Simulation summary

Rh2Ru in Immm
functional: r2SCAN+rVV10
calculated bandgap energy: 0.00 eV

Al2SiS in I-42d, -1% uniaxial strain along [100]
functional: PET-MAD-S 1.6 (machine-learned potential)
strain energy Es: 0.402 meV per atom
uniaxial stress (tension positive): -0.563 GPa

Ti2WAl3 in R-3m
functional: hybrid DFT (HSE06)
calculated bandgap energy: 0.00 eV

Y2AuGe in Amm2
functional: r2SCAN+rVV10
formation energy per atom: -1.01 eV per atom

BaIr2Ni in R3m
functional: MACE-MPA-0 (machine-learned potential)
frequency of the lowest Γ-point optical mode (negative values denote imaginary frequencies): 36.93 cm⁻¹

SrCu3O4 in Cmmm, -1.5% uniaxial deformation along [010]
functional: hybrid DFT (HSE06)
remark: doubtful
calculated bandgap energy: 2.67 eV

Cd3HgTe4 in R3m
functional: PET-MAD-S 1.6 (machine-learned potential)
V/N: 35.3 Å3/atom

InAl5P4As2 in P3m1
functional: rMS-RPBEl
harmonic mean of the directional hole effective masses: 0.298 m₀

Hf3Ti2In in Cmmm, pressurized to 6 GPa
functional: PET-MAD-S 1.6 (machine-learned potential)
V/N: 19.2 Å3/atom

CoIn2 in P4/mmm
functional: MS1
V/N: 19.0 Å3/atom
experimental value: CoIn2 (Fddd): volume 18.46 Å³/atom (diffraction)

LaPd4Zn in Cmmm
functional: HISS
remark: without LO-TO splitting
highest phonon wavenumber at q = 0 (without LO–TO splitting): 245 cm⁻¹

Cs2Rb6TeSe3 in Fmm2
functional: N12
formation energy per atom: -0.90 eV per atom

Rb2K2OBr2 in I4/mmm
functional: WC
remark: doubtful: it includes the strain energy of another functional's geometry
formation energy per atom: -1.53 eV per atom

SiGe4C in P3m1, pressurized to 3 GPa
functional: PET-OMat-S (machine-learned potential)
V/N: 18.6 Å3/atom

BeZnTe2 in R3m
functional: TM
calculated bandgap energy: 1.78 eV

SnHgS2 in C2
functional: optB88-vdW
formation energy per atom: -0.35 eV per atom